Simulation summary

| Formula | Space group | Case | Method | Theoretical E$_g$ [eV] | measured |
|---|---|---|---|---|---|
| GdSc$_2$ZnN | P4/mmm | pressurized to 7.5 GPa | PBEsol+SOC | 0.00 | - |
| PbCd$_3$S$_3$Se | R3m | pressurized to 4 GPa | PBEsol+D3(BJ) | 1.21 | - |
| Nb2MoRu | Fm-3m | - | HSE06 hybrid DFT | 0.00 | - |
| Cs3RbOI2 | Immm | on the lattice of Cs3RbOBr2 | DFT (PBEsol) | 0.90 | - |
| alpha-AgGaO2 | R-3m | - | LAK | 1.18 | band gap 2.5 eV (3-layer polytype, powder, diffuse reflectance) |
| BiSbSe$_2$Te | P3m1 | keeping the InSbSe$_2$Te lattice | GW (G0W0 from r2SCAN) | 0.70 | unstrained BiSbSe2Te (alloy, R-3m): band gap 0.16 eV (300 K, onset of infrared transmittance) |
| MgP$_2$O$_6$ (magnesium metaphosphate) | P$\bar{3}$1m | keeping the MgAs$_2$O$_6$ lattice | HSE12 | 6.37 | - |
| VCo4Si5 | P3m1 | - | DFT (PBEsol) | 0.00 | - |
| Sr$_2$Ge$_3$Se$_8$ | C2/m | - | HSEsol | 0.43 | - |
| Cs$_2$MnF$_2$I$_4$ | I4/mmm | - | r2SCAN meta-GGA | 0.00 | - |
| C$_4$H$_5$BrN$_2$O | P$\bar{1}$ | pressurized to 1 GPa | r2SCAN+D3(BJ) | 4.00 | - |
| BaSrScBiO$_6$ | R3 | - | DFT-LDA | 2.20 | - |